DFT results

| formula | symmetry | theory | volume [Å³ per atom] | measured |
|---|---|---|---|---|
| SrBiO2Br | Pnma, no. 62 | HSE06+D3 | 20 | SrBiO2Br (Cmcm): volume = 20.88 Å³/atom (diffraction) |
| PuNbO5 | C2/m, no. 12 | r2SCAN meta-GGA | 16 | - |
| Cu4MgZnGe2O8 | P2/m, no. 10 | DFT (PBEsol) | 11 | - |
| SrCdO2 | I41/amd, no. 141 | r2SCAN meta-GGA | 15 | - |